r²SCAN predicts that MnFe3N (Pm-3m) has a formation energy of -0.08 eV/atom.
r²SCAN predicts that hexagonal SrBeSi (strontium beryllium silicide) (P-6m2, hexagonal) has a formation energy of -0.32 eV/atom.
r²SCAN gives orthorhombic Y3Ge4 (yttrium germanide) (Cmcm, orthorhombic) a formation energy of -0.87 eV/atom.
r²SCAN gives LiCuO (P63/mmc) a formation energy of -1.17 eV/atom. Measurements on LiCuO (I4/mmm) find a formation enthalpy of -391.9 kJ/mol (powder, 298 K, oxide melt drop solution calorimetry).
r²SCAN gives DyHS (P-6m2) a formation energy of -1.80 eV/atom.
r2SCAN+D3 gives monoclinic IrLu2H3I2 (Cm, monoclinic) a formation energy of -0.96 eV/atom.
PBE predicts that Mn2Co2C (P4/mmm) has a formation energy of 0.07 eV/atom.
r2SCAN+rVV10 gives orthorhombic KTlC4 (potassium thallium carbide) (Cmmm, orthorhombic) a formation energy of -0.04 eV/atom.
r2SCAN+rVV10 gives orthorhombic Bi3LiO4Cl2 (Amm2, orthorhombic) a formation energy of -1.60 eV/atom.
r²SCAN gives orthorhombic LaAlH2 (lanthanum aluminum hydride) (Cmcm, orthorhombic) a formation energy of -0.55 eV/atom.
r²SCAN gives hexagonal KNaO (potassium sodium oxide) (P-62m, hexagonal) a formation energy of -1.20 eV/atom.
r2SCAN+U gives rhombohedral FeF3 (R-3c) a formation energy of -2.64 eV/atom. When it is measured, the formation enthalpy is -1042 kJ/mol (298 K).
r²SCAN predicts that orthorhombic YZr2TaO8 (yttrium zirconium tantalum oxide) (Fmm2, orthorhombic) has a formation energy of -3.62 eV/atom.
r²SCAN gives hexagonal intermetallic BaPd3Tl2 (P6mm, hexagonal) a formation energy of -0.49 eV/atom.
r²SCAN predicts that KBO2 (R-3c) has a formation energy of -2.47 eV/atom. Experimentally, it has a formation enthalpy of -994.96 kJ/mol (298 K).
r²SCAN gives monoclinic MgH3SCl3 (Pm, monoclinic) a formation energy of -1.00 eV/atom.